compound & symmetry & system & functional & remark & result & expt. \\
\hline
2H-tin(IV) sulfide & P-3m1, trigonal & at a pressure of 4.5 GPa & DFT (LDA) & without LO-TO splitting & maximum zone-center phonon frequency (no LO-TO splitting) 337 1/cm & SnS2 (P-3m1) at ambient pressure: highest zone-centre phonon = 339 cm⁻¹ (single crystal, room-temperature far-infrared reflectivity) \\
ordered Ga0.5Al0.5P & R3m, rhombohedral & - & PET-MAD-S 1.6 (machine-learned potential) & - & mean atomic volume 20 Å³/atom & - \\
WMoC & I-4m2, tetragonal & - & DFT-PBEsol & - & mean atomic volume 12 Å³/atom & - \\
InAlN2 & R-3m & - & revPBE & - & calculated band-gap energy 2.0 eV & Al0.5In0.5N (alloy, wurtzite, P63mc): optical gap = 2.56 eV (film, sputtered on sapphire, degenerate n-type 10^20-10^21 cm-3, Burstein-Moss shifted) \\
LaLiSi3 & I4mm, tetragonal & - & DFT-PBE & - & DOS near EF (about ±0.2 eV) 0.362 states/eV per atom & - \\
MgZnO2 & P3m1 & - & revPBE & without LO-TO splitting & maximum zone-center phonon frequency (no LO-TO splitting) 510 1/cm & - \\
Mo (molybdenum) & - & sheared by +4.5% between the [110] and [001] axes & DFT-r2SCAN & - & electrical resistivity at 300 K 5 μΩ-cm & unstrained Mo (Im-3m): resistivity = 5 μΩ cm (bulk) \\
CaCuP & P6_3/mmc, hexagonal & - & DFT (LDA) & doubtful & DOS near EF (about ±0.2 eV) 0.082 states/eV per atom & - \\
Rh2CuAl & Pmm2, orthorhombic & - & DFT-r2SCAN & - & mean atomic volume 13 Å³/atom & - \\
α-nickel monosulfide & - & at a pressure of 15 GPa & DFT (LDA) & - & DOS near EF (about ±0.2 eV) 0.548 states/eV per atom; average vF 3.848 10⁵ m/s & - \\
NbO (niobium monoxide) & Pm-3m, cubic & - & MS2 & - & DOS near EF (about ±0.2 eV) 0.366 states/eV per atom & - \\
B2 ScMg & Pm-3m & - & DFT (LDA) & - & incompressibility 56 GPa & - \\
Rb4IBr3 & Pm-3m & - & PET-OMAD-S (machine-learned potential) & - & Hill-averaged shear modulus GH 6.46 GPa; Hill-averaged Young's modulus 16.67 GPa; highest Γ-point phonon frequency of the simulation cell 104.5 1/cm; E_mix (ref. RbI and RbBr, both Fm-3m) 12.39 meV per atom; polycrystalline Poisson's ratio ν (Hill average) 0.290; speed of sound (longitudinal, polycrystalline) 2.511 km/s & - \\
GaSb (gallium antimonide) & - & at a pressure of 2 GPa & DFT-PBEsol & - & incompressibility 61 GPa & GaSb (F-43m) at ambient pressure: bulk modulus = 56 GPa (polycrystal, 298 K) \\
6H-silicon carbide & - & - & GFN1-xTB (tight binding) & - & CBM effective mass 0.61 m0 & electron mass = 0.69 m_e (6H) \\
TiTaGe2 & P4/mmm & - & MACE-MPA-0 (machine-learned potential) & - & mean atomic volume 17 Å³/atom & - \\